According to r²SCAN, the (100) surface plane of K₃AuGe₄ (#59) (9.9 Å thick) (remark: doubtful: it includes the strain energy of another functional's geometry) has a surface energy of 0.39 J/m^2.
According to GGA-PBEsol, the (112̄0) surface plane of InGaAlAs₃ (#156) (4.1 Å thick) has a conduction band minimum below the vacuum level of 3.71 eV.
According to GGA-PBE, the (001) surface plane of C11b TaNi₂ (15.6 Å thick) has a density of states N(E) averaged over approximately EF ± 0.2 eV of 0.563 states/eV per atom.
At the GGA-PBEsol level, a neutral oxygen vacancy (V_O) (next to 2 Hf and 1 Zr) in ordered Hf₀.₅Zr₀.₅O₂ (#65) (24-atom simulation cell, with respect to the elemental phases) (remark: doubtful: it includes the strain energy of another functional's geometry) shows an E_f of 7.13 eV.
According to PET-MAD-S 1.6 (machine-learned potential), V₄ON₃ (#221) has a G_VRH of 69.73 GPa, a VRH-averaged elastic modulus E of 193.4 GPa, a highest zone-center phonon frequency of the computed cell of 495.4 cm⁻¹, an E_mix (ref. VO and VN, both Fm3̄m) of -4.431 meV atom⁻¹, a Voigt-Reuss-Hill Poisson ratio ν_VRH of 0.387 and a longitudinal acoustic velocity (polycrystalline average) of 7.787 km s⁻¹.
At the GGA-PBEsol level, nitrogen-site selenium (Se_N) in FeN (#119) (6.25% Se doping, +2.4% biaxial strain in the (001) plane) shows a density of states N(E) averaged over approximately EF ± 0.4 eV of 0.658 states/eV per atom.
According to DFT-LDA, 3C-SiC has a volume of 10.1 Å³ per atom. As measured, SiC (F-43m) has a volume of 10.35 Å³/atom (diffraction).
At the optB86b-vdW level, the (110) surface plane of face-centered cubic Hf (4.7 Å thick) shows a vacuum work function of 3.66 eV. When Hf (P63/mmc) is measured, the work function is 3.53 eV (Richardson plot, bulk metal, thermionic emission).
According to HSE06@PBE, the (110) surface plane of 3C-AlN (15.5 Å thick) has a calculated electronic band gap of 4.08 eV. In the lab, bulk AlN (zinc blende, F-43m) shows a band gap of 5.34 eV (indirect).
At the PET-MAD-S 1.6+D3(BJ) (machine-learned potential) level, chalcopyrite CuInSe₂ shows a volume of 24.2 Å³ per atom. Measurements on it find a volume of 24.29 Å³/atom (diffraction).
According to DFT-LDA, the (110) surface plane of Li₂AgGe (#225) (4.4 Å thick) has a vacuum work function of 3.08 eV.
According to PBE+D3(BJ), ordered HfS₀.₇₅Se₁.₂₅ (#8) has a volume of 23.3 Å³ per atom.
According to GGA-PBE, the (0001) surface plane of CuZn₃ (#194) (8.6 Å thick) has a vacuum work function of 4.50 eV.
According to PBE+D3(BJ), sulfur-site bromine (Br_S) (next to 3 V) in ScVS₂Se₂ (#156) (substituted fraction x = 1/8) has a density of states N(E) averaged over approximately EF ± 0.4 eV of 0.477 states/eV per atom, a spin polarization near the Fermi level of -16.93 %, a net magnetic moment of the simulation cell (spin only) of 2.911 Bohr magnetons and a maximum spin magnetic moment on a single atom of 0.655 Bohr magnetons.
According to GGA-PBE, HfZrTiCN₂ (#38) has a mean separation ⟨d⟩ between titanium and its 6 closest neighbors of 2.247 angstrom.
At the GGA-PBE level, the (110) surface plane of LiMgPdHg (#216) (9.2 Å thick) shows an average nearest-neighbor distance of 2.767 angstrom, a film thickness (nucleus to nucleus) of 7.441 angstrom and a shortest interatomic distance of 2.728 angstrom.
According to GGA-PBE, Zn substituting for Si in A15 Mo3Si (Pm-3n) (1 in 8) has a unit-cell parameter a of 4.906 angstrom, an average distance from the impurity site to the 12 nearest atoms of 2.759 angstrom and a ΔV/V (per-atom volumes) of 0.264 %.
According to RPBE, a free-standing 2D crystal of ordered Hf₀.₆Zr₀.₄S₂ (#12) (2L) has an E_vac − E_VBM of 6.28 eV.
According to r2SCAN+D4, neutral tellurium on the bismuth site (Te_Bi) in Bi₂Sb₂Se₃Te₃ (#2) (30-atom simulation cell, with respect to the elemental phases) (remark: doubtful: it includes the strain energy of another functional's geometry) has an E_f of 1.55 eV.
At the PET-OMat-S+D3(BJ) (machine-learned potential) level, the (010) surface plane of ordered Sn₀.₅Si₀.₅O₂ (#14) (6.8 Å thick) shows a surface energy of 1.27 J/m^2.
At the GGA-PBE level, NbW₃S₇Se (#156) shows a density of states N(E) averaged over approximately EF ± 0.4 eV of 0.190 states/eV per atom.
According to GGA-PBE, HfZrTa₂Nb₂N₆ (#8) has a ΔEf of -1.30 eV atom⁻¹.
At the DFT-LDA level, a free-standing 2D crystal of AlOCl (#59) (1L nanosheet) shows an E_vac − E_VBM of 7.99 eV.
At the GGA-PBE level, the (100) surface of Ga3AsSb2 (Imm2) (8.6 Å film) shows an E_vac − E_VBM of 4.69 eV.
According to GGA-PBE, ScTa2V (Pmm2) has a density of states N(E) averaged over approximately EF ± 0.4 eV of 1.258 states/eV per atom.
According to r2SCAN+rVV10, a free-standing 2D crystal of CdBrI (#156) (1L nanosheet) (remark: doubtful: it includes the strain energy of another functional's geometry) has a ΔEf of -1.02 eV atom⁻¹.
According to HSE, the (101̄0) surface plane of In₆PN₅ (#157) (5.5 Å thick) has a calculated electronic band gap of 1.47 eV.
According to GGA-PBE, Nb₃As (#223) has a calculated electronic band gap of 0.00 eV. Experiment gives Nb3As (Ti3P type, P42/n) a band gap of 0 eV (a metal, no gap).
According to GGA-PBEsol, the (110) surface plane of MoPt2-type VNi₂ (10.2 Å thick) has a density of states N(E) averaged over approximately EF ± 0.2 eV of 0.917 states/eV per atom.
At the GGA-PBE level, a neutral hafnium vacancy (V_Hf) in HfTaAlC (#164) (32-atom simulation cell, with respect to the elemental phases) shows an E_f of 5.54 eV.
According to r²SCAN, neutral hafnium on the titanium site (Hf_Ti) (site 1 of 2) in HfZrTi₄N₆ (#12) (24-atom simulation cell, with respect to the elemental phases) (remark: doubtful) has an E_f of 0.16 eV.
According to HSEsol, ordered Ge₁.₅Si₁.₅N₄ (#9) has a calculated maximum gap around the Fermi energy of 4.540 eV and a calculated E_LUMO − E_HOMO of 4.540 eV.